Simulation summary

According to DFT-PBEsol, Al2In2PAs3 in #25 has a theoretical VBM–CBM gap of 0.94 eV.
At the optB86b-vdW level, the (10-10) surface plane of NiCu2Al3 in #164 (film thickness 14.3 Å) shows a theoretical VBM–CBM gap of 0.00 eV.
According to HSEsol, ordered Cd0.5Zn0.5O in #156 has a theoretical VBM–CBM gap of 1.38 eV.
At the WC level, a sheet of BN in Fmm2 (2 layers) shows a theoretical VBM–CBM gap of 4.03 eV. Experiment gives BN (hexagonal, P63/mmc) a band gap of 5.9 eV (monolayer, 298 K, approximate value).
At the DFT (LDA) level, the (11-20) surface plane of Hg3S2Te in #156 (film thickness 4.3 Å) shows a theoretical VBM–CBM gap of 1.15 eV.
At the DFT-r2SCAN level, the (110) surface of TiTaSi4 in C2/m (6.9 Å film) shows a theoretical VBM–CBM gap of 0.00 eV.
According to DFT-PBE, In3Al2P3As2 in #160 has a theoretical VBM–CBM gap of 0.50 eV.
According to DFT-r2SCAN, the (110) surface plane of α-LiFeO2-type LiInO2 (film thickness 7.7 Å) has a theoretical VBM–CBM gap of 1.83 eV. Measurements on bulk LiInO2 (tetragonal, I41/amd) find a band gap of 4.0 eV (powder, UV-vis diffuse reflectance).
At the DFT-PBEsol level, the (010) surface plane of InGaAlAs3 in #8 (film thickness 8.2 Å) shows a theoretical VBM–CBM gap of 1.05 eV.
According to DFT (LDA), the (100) surface plane of Fe2Co in #69 (film thickness 4.2 Å) has a theoretical VBM–CBM gap of 0.00 eV.
According to r2SCAN0, an isolated sheet of ZnWO4 in #15 (N = 2 layers) has a theoretical VBM–CBM gap of 5.74 eV.
According to HSE06@PBE, Al4As3F3 in Cm has a theoretical VBM–CBM gap of 2.73 eV.
According to PBE+D3(BJ), a sheet of Mo2VS4Se2 in Cm (1 layer) has a theoretical VBM–CBM gap of 0.00 eV.
At the HSE06@PBE level, the (110) surface plane of BCT-ZnO (film thickness 9.8 Å) shows a theoretical VBM–CBM gap of 2.82 eV. In experiments on bulk ZnO (hexagonal), the band gap is 3.3 eV (4 K, direct).
According to PBE0@PBE, the (100) surface of HfZrO4 in Pmmn (3.6 Å film) has a theoretical VBM–CBM gap of 6.24 eV.
According to WC, the (010) surface plane of TiMo in #65 (film thickness 9.2 Å) has a theoretical VBM–CBM gap of 0.00 eV.
According to DFT-PBEsol, the (010) surface plane of M'-YTaO4 (film thickness 16.3 Å) has a theoretical VBM–CBM gap of 4.11 eV. Measurements on bulk YTaO4 (P2/c) find a band gap of 5.1 eV (powder, absorption edge and luminescence excitation).
According to DFT-PBE, the (100) surface plane of β-Ga2O3 in #12 (film thickness 17.9 Å) has a theoretical VBM–CBM gap of 2.23 eV. Measurements on bulk Ga2O3 (β, C2/m) find an optical gap of 4.7 eV (single crystal, (100) face, UV transmission).
At the DFT-HSE06 level, AlInGaTe2S2 in #6 shows a theoretical VBM–CBM gap of 0.00 eV.
According to HSE06@PBE, LaLuY2O6 in #156 has a theoretical VBM–CBM gap of 5.92 eV.
At the r2SCAN+rVV10 level, an isolated sheet of ordered Hf0.5Zr0.5S3 shows a theoretical VBM–CBM gap of 1.41 eV.
At the DFT-PBE level, TaW6 in #139 shows a theoretical VBM–CBM gap of 0.00 eV.
According to DFT-r2SCAN, the (100) surface plane of HfZrC in #31 (film thickness 10.0 Å) has a theoretical VBM–CBM gap of 0.00 eV.
According to DFT-HSE06, the (001) surface plane of alpha-cristobalite-like CO2 (film thickness 7.1 Å) has a theoretical VBM–CBM gap of 7.56 eV.